Within r2SCAN+rVV10, scandium at the silver position (Sc_Ag) in AgNCO (Cmcm) (Sc doping level: 8.33%) is found to have a b of 10.78 angstrom, a length of lattice vector c of 6.138 angstrom and an avg. dopant–NN distance (2 neighbors) of 2.178 angstrom.
Within r2SCAN meta-GGA, indium at the mercury position (In_Hg) in HgZn3S3Te (Cm) (1 of 4 replaced) is found to have a b of 3.994 angstrom, a length of lattice vector c of 6.934 angstrom, an avg. dopant–NN distance (4 neighbors) of 2.702 angstrom and a per-atom volume change ΔV/V0 of 0.124 %.
Within r2SCAN+rVV10, YFeF6 (C2/m) (remark: doubtful) is found to have a b of 7.844 angstrom.
Hg substituting for Cu in CuAs3O8 (C2/m) (1 in 4) was studied in DFT (PBEsol) (remark: doubtful), where its b equals 5.358 angstrom, its length of lattice vector c equals 7.381 angstrom, its avg. dopant–NN distance (2 neighbors) equals 2.026 angstrom and its per-atom volume change ΔV/V0 equals 1.744 %.
Bromine at the iodine position (Br_I) (2-fold site) in Cd3SbClI2 (Pm) (1 of 8 replaced) was studied in r2SCAN meta-GGA, where its b equals 4.723 angstrom, its length of lattice vector c equals 7.741 angstrom, its avg. dopant–NN distance (2 neighbors) equals 2.644 angstrom and its per-atom volume change ΔV/V0 equals -0.253 %.
Phosphorus at the sulfur position (P_S) in LiAuS2 (C2/m) (P doping level: 8.33%) was studied in DFT (PBEsol), where its b equals 3.589 angstrom, its length of lattice vector c equals 6.341 angstrom, its avg. dopant–NN distance (5 neighbors) equals 2.653 angstrom and its per-atom volume change ΔV/V0 equals 0.001 %.
Bi substituting for Se (site 2 of 4) in SiSe2 (P21/c) (1 in 16) was studied in r2SCAN+D3(BJ) (remark: doubtful), where its b equals 16.95 angstrom.
Nitrogen at the oxygen position (N_O) (2-fold site) in SbTaO4 (Pnna) (N doping level: 6.25%) was studied in HSE06 hybrid DFT (remark: doubtful: two programs disagree under PBEsol), where its b equals 11.98 angstrom.
Within r2SCAN meta-GGA, MgAu2Zn5 (C2/m) is found to have a b of 8.447 angstrom, a length of lattice vector c of 3.130 angstrom, a ρ of 9.531 g cm⁻³, a mean distance to the closest neighbouring atom of 2.632 angstrom and an average distance from Au to its 11 nearest neighbors of 2.777 angstrom.
Hydrogen at the oxygen position (H_O) (2-fold site) in MgV2O6 (magnesium metavanadate) (C2/m) (1 of 36 replaced) was studied in DFT (PBEsol), where its b equals 3.513 angstrom.
Germanium at the gallium position (Ge_Ga) (next to 3 As and 1 P) in Ga3Al3P2As4 (Pmm2) (1 of 6 replaced) was studied in r2SCAN meta-GGA (remark: doubtful), where its b equals 11.97 angstrom.
OsOCl2 (Immm) was studied in r2SCAN+D3(BJ) (remark: doubtful), where its b equals 3.701 angstrom. In the lab, it shows b = 3.701 Å (on the paper's own axes).
InCu7O4 (C2/m) was studied in r2SCAN meta-GGA (remark: doubtful), where its b equals 6.001 angstrom.
Within DFT (PBEsol), Sb2InS4Cl (P-1) (remark: doubtful) is found to have a b of 6.382 angstrom, a ρ of 4.960 g cm⁻³ and a mean distance to the closest neighbouring atom of 2.666 angstrom.
Within rev-vdW-DF2, NiS6F2 (P-1) is found to have a b of 6.844 angstrom, a length of lattice vector c of 6.854 angstrom, a ρ of 2.865 g cm⁻³, a mean distance to the closest neighbouring atom of 1.980 angstrom and an average distance from S to its 2 nearest neighbors of 2.107 angstrom.
MgMoF6 (C2/m) was studied in HSE06+D3 (remark: doubtful: two programs disagree under rVV10), where its b equals 8.417 angstrom.
NdP5 (P21/m) was studied in DFT (PBEsol), where its b equals 9.528 angstrom and its closest atom–atom distance equals 2.204 angstrom.
Within r2SCAN meta-GGA, As substituting for Te (next to 5 Pb and 1 Sn) in Pb3Sn2HgTe6 (Pm) (1 in 12) is found to have a b of 4.465 angstrom, an avg. dopant–NN distance (6 neighbors) of 3.044 angstrom and a per-atom volume change ΔV/V0 of -2.214 %.
Fluorine at the oxygen position (F_O) (site 5 of 12) in RbHSeO4 (rubidium hydrogen selenate) (P1) (F doping level: 8.33%) was studied in HSE06 hybrid DFT (remark: doubtful: two programs disagree under PBEsol), where its b equals 7.996 angstrom and its d_avg (doped site to nearest atom) equals 0.986 angstrom.
Within r2SCAN+D3(BJ), antimony at the arsenic position (Sb_As) in AsP (P21/m) (1 of 16 replaced) is found to have a b of 3.429 angstrom, a length of lattice vector c of 5.964 angstrom and an avg. dopant–NN distance (3 neighbors) of 2.603 angstrom.
Within HSE06 hybrid DFT, carbon at the nitrogen position (C_N) (site 6 of 8) in ZnN6 (C2) (C doping level: 8.33%) is found to have a b of 5.826 angstrom, a length of lattice vector c of 7.327 angstrom, a d_avg (doped site to nearest atom) of 1.188 angstrom and a per-atom volume change ΔV/V0 of 0.813 %.
Within r2SCAN meta-GGA, MgPt2Ga2 (Pmmn) is found to have a b of 4.297 angstrom, a ρ of 11.00 g cm⁻³, a mean distance to the closest neighbouring atom of 2.595 angstrom and an average distance from Ga to its 4 nearest neighbors of 2.583 angstrom.
Sulfur at the oxygen position (S_O) in FrNbOBr4 (C2) (1 of 5 replaced) was studied in r2SCAN meta-GGA, where its b equals 4.367 angstrom, its length of lattice vector c equals 8.495 angstrom, its d_avg (doped site to nearest atom) equals 2.168 angstrom and its per-atom volume change ΔV/V0 equals 3.834 %.
TaP (tantalum monophosphide) (P21/m) was studied in r2SCAN meta-GGA, where its b equals 4.347 angstrom and its mean distance to the closest neighbouring atom equals 2.502 angstrom.
F substituting for O (3-fold site) in SrCu2O3 (Cmmm) (16.7% F) was studied in r2SCAN meta-GGA (remark: doubtful), where its b equals 11.43 angstrom.
Within DFT (PBEsol), mercury at the gold position (Hg_Au) in Au2Ag7Sn3 (Amm2) (1 of 6 replaced) (remark: doubtful: the k-mesh, or the interpolation on it, may be too coarse) is found to have a b of 3.129 angstrom and a length of lattice vector c of 15.46 angstrom.
Antimony at the tin position (Sb_Sn) in Mg6Ag5Sn (Immm) (1 of 4 replaced) was studied in r2SCAN meta-GGA (remark: doubtful: two programs disagree under PBEsol), where its b equals 6.949 angstrom and its length of lattice vector c equals 14.05 angstrom.
Within r2SCAN meta-GGA, scandium at the copper position (Sc_Cu) (site 2 of 2) in Cu3Nb2O8 (P-1) (Sc doping level: 16.7%) (remark: not the ground state; doubtful: two programs disagree under PBEsol) is found to have a b of 5.521 angstrom, a length of lattice vector c of 6.004 angstrom, an avg. dopant–NN distance (4 neighbors) of 2.053 angstrom and a per-atom volume change ΔV/V0 of 0.715 %.
Phosphorus at the oxygen position (P_O) in AsOF (P21/c) (P doping level: 12.5%) was studied in r2SCAN+D3(BJ), where its b equals 4.682 angstrom, its avg. dopant–NN distance (2 neighbors) equals 2.338 angstrom and its per-atom volume change ΔV/V0 equals 7.157 %.
Cl substituting for O (site 1 of 3) in IrS2O8 (C2/m) (1 in 24) was studied in r2SCAN+D3(BJ), where its b equals 7.728 angstrom, its length of lattice vector c equals 4.647 angstrom, its d_avg (doped site to nearest atom) equals 2.107 angstrom and its per-atom volume change ΔV/V0 equals 6.984 %.
Mercury at the silver position (Hg_Ag) in AgC4N3 (silver(I) tricyanomethanide) (Ima2) (1 of 4 replaced) was studied in r2SCAN+D3(BJ) (remark: doubtful), where its b equals 9.979 angstrom.
Within r2SCAN meta-GGA, Sn4Ge3Si5 (Pm) is found to have a b of 4.132 angstrom and a length of lattice vector c of 10.19 angstrom.